{"compound": "(1 0 1)-oriented Ta2Si surface", "space_group": "I4/mcm", "system": "3.9 Å thick layer", "method": "PBE", "surface energy [J/m²]": 2.42}
{"compound": "(10-10)-oriented ordered Mg0.5Zn0.5O surface", "space_group": "R-3m", "system": "5.3 Å thick layer", "lab value": "Mg0.5Zn0.5O (alloy, P63mc): band gap = 4.5 eV (film)", "method": "PBE+D3", "calculated smallest direct gap [eV]": 0.966}